{"compound": "La₅O₉Sc", "space_group": "Cm", "method": "HSE06", "remark": "doubtful: the cell and its end members may not have kept one structure", "Sc₂O₃–La₂O₃ mixing energy (C2/m endmembers as reference) [meV atom⁻¹]": 34.71}
{"compound": "CsH₄P₂Rb", "space_group": "Pm", "method": "r2SCAN", "atomic volume [Å^3/atom]": 25}
{"compound": "Y2In2GaN5", "space_group": "R-3m", "system": "-2.25% biaxial strain in the (10-10) plane", "method": "evGW0@r2SCAN", "calculated band gap Eg [eV]": 2.1}
{"compound": "AlIn₃N₃Sb", "space_group": "Cm", "method": "PBEsol", "softest optical mode frequency at q = 0 (negative if unstable) [cm⁻¹]": 71.96}
{"compound": "MgOSc₂Zr", "space_group": "P4/mmm", "method": "MACE-MPA-0 (machine-learned potential)", "atomic volume [Å^3/atom]": 19}
{"compound": "beta-AgMgSb", "space_group": "P4/nmm", "method": "optB88-vdW", "atomic volume [Å^3/atom]": 23, "expt.": "AgMgSb (I-4c2): volume = 22.27 Å³/atom (diffraction)"}
{"compound": "AsBrSr₂", "space_group": "R3̄m", "system": "(0001) biaxial strain, ε = +3.6%", "method": "r2SCAN", "softest optical mode frequency at q = 0 (negative if unstable) [cm⁻¹]": 59.41, "average electronic part of the relative permittivity": 5.061, "orientationally averaged refractive index in the long-wavelength limit": 2.250}
{"compound": "As₄CdGa₄S", "space_group": "R3m", "method": "SCAN", "remark": "doubtful: it includes the strain energy of another functional's geometry", "heat of formation [eV/atom]": -0.4}
{"compound": "Ge₃S₅Se", "space_group": "Cm", "method": "B1WC", "calculated smallest direct gap [eV]": 1.118}
{"compound": "Bi₂O₂Se", "space_group": "I4/mmm", "system": "+0.5% uniaxial deformation along [100]", "method": "r2SCAN+D3(BJ)", "calculated band gap Eg [eV]": 0.8}
{"compound": "AlCuSSe", "space_group": "Cc", "method": "PBEsol", "heat of formation [eV/atom]": -0.7}
{"compound": "GeSi3", "space_group": "Pmma", "system": "+1% uniaxial strain along [100]", "method": "CAM-B3LYP", "calculated band gap Eg [eV]": 3.6}
{"compound": "CaIn₂O₄", "space_group": "Fd3̄m", "system": "(001) in-plane biaxial strain of -3.6%, no out-of-plane cell relaxation", "method": "DD-RSH-CAM", "calculated band gap Eg [eV]": 5.4, "expt.": "unstrained CaIn2O4 (orthorhombic, Pnma): band gap = 3.88 eV (powder, diffuse reflectance)"}
{"compound": "L12 AgPt₃", "method": "EAM (force field)", "remark": "without LO-TO splitting", "highest phonon wavenumber at q = 0 (without LO–TO splitting) [cm⁻¹]": 188}
{"compound": "Ag₂CaGe", "space_group": "R3̄m", "method": "HSE06", "remark": "without LO-TO splitting", "highest phonon wavenumber at q = 0 (without LO–TO splitting) [cm⁻¹]": 185}
{"compound": "CaO₃W", "space_group": "R3̄c", "method": "r2SCAN", "remark": "doubtful", "cell parameter along the c axis [Å]": 13.23}